PET-OMAD-S (machine-learned potential) predicts that Al7P4As3 [R3m] has a volume of 21 Å³ per atom.
PBEsol+D3 predicts that Cd₂MgZn₃Te₆ [P1] has a volume of 31 Å³ per atom.
MACE-MPA-0 (machine-learned potential) gives Gadox (Gd₂O₂S) a volume of 17 Å³ per atom. Experiment gives it a volume of 17.15 Å³/atom (293 K, diffraction).
PBEsol predicts that Ca₄N₂HI [R-3m] has a volume of 19 Å³ per atom.
PBEsol gives Rb₂BeO₂ [Ibam] a volume of 17 Å³ per atom.
LDA gives D03 Fe₃Ga a volume of 11 Å³ per atom. Measurements on Fe3Ga (Pm-3m) find a volume of 12.67 Å³/atom (diffraction).
PET-OMAD-S (machine-learned potential) gives C2GeSi7 [Imm2] a volume of 16 Å³ per atom.
non-SCC DFTB (tight binding) gives beta-cristobalite SiO₂ [I-42d] a volume of 14 Å³ per atom. Experiment gives SiO2 (P3121) a volume of 12.56 Å³/atom (diffraction).
HSE06 predicts that LaCu₂Zn₂ [I4/mmm] (ε_biax = +1% in the (110) plane) has a volume of 19 Å³ per atom.
r²SCAN predicts that CdTlAs₃O₆ [R3] has a volume of 20 Å³ per atom.
vdW-DF3-opt2 predicts that SnTe₂ [P6₃/mmc] has a volume of 31 Å³ per atom.
PBEsol gives Mg3Zn3S5Se [P3m1] a volume of 21 Å³ per atom.
WC predicts that TiNbF₆ [Fm-3m] has a volume of 16 Å³ per atom.
PBEsol gives CaNiSi₂ [R-3m] a volume of 17 Å³ per atom.
vdW-DF2 predicts that CsIS2O [Cm] has a volume of 32 Å³ per atom.
PET-OMat-S (machine-learned potential) gives CsLiI2 [Immm] a volume of 44 Å³ per atom.
PBEsol gives Sr2ScNbO6 [R-3] a volume of 13 Å³ per atom.
HSE06 gives InAl2GaAsBi3 [Pm] a volume of 31 Å³ per atom.
HSE06 gives Be₂SnPbSb₄ [I-4] a volume of 28 Å³ per atom.
LDA gives MoBr3 [R-3c] (remark: not the ground state; doubtful) a volume of 23 Å³ per atom. Measurements on MoBr3 (Pmmn) find a volume of 28.53 Å³/atom (diffraction).
r²SCAN gives YSF [Pnma] (ε_biax = -2% in the (001) plane) a volume of 20 Å³ per atom. Experimentally, unstrained YSF (P63/mmc) has a volume of 19.88 Å³/atom (diffraction).
optB88-vdW gives ordered Cd₀.₇₅Zn₀.₂₅S [R3m] a volume of 24 Å³ per atom.
LDA predicts that Au₄AgIn [C2/m] has a volume of 17 Å³ per atom.
HISS+SOC predicts that In3GaPSb3 [Amm2] has a volume of 30 Å³ per atom.
PET-OMat-S (machine-learned potential) gives FeAl [Imma] (at 2 GPa) (remark: doubtful: it relaxed to a cell whose proportions differ from the given one's by over 8%) a volume of 12 Å³ per atom. In experiments on FeAl (Pm-3m) at ambient pressure, the volume is 12.32 Å³/atom (diffraction).
r²SCAN predicts that Cs₃RbN₆I₂ [P4] has a volume of 30 Å³ per atom.
PBEsol gives CaFeOSe [P2₁] a volume of 18 Å³ per atom.
PET-MAD-S 1.6 (machine-learned potential) gives θ-TaN a volume of 11 Å³ per atom. In experiments on it, the volume is 10.78 Å³/atom (diffraction).
PBEsol gives Ba2GaNbO6 [Fm-3m] (+1.5% biaxial strain in the (111) plane) a volume of 13 Å³ per atom.
PET-OMAD-S+D3(BJ) (machine-learned potential) predicts that Au2S [Pn-3m] (at 4 GPa) has a volume of 22 Å³ per atom. As measured, Au2S (Pn-3m) at ambient pressure has a volume of 21.09 Å³/atom (diffraction).
r²SCAN gives In₂GaP₂As [I-4m2] (ε_biax = +3% in the (001) plane) a volume of 25 Å³ per atom.
HSE06 gives ordered GaSe₁.₇₅S₀.₂₅ [P1] a volume of 27 Å³ per atom.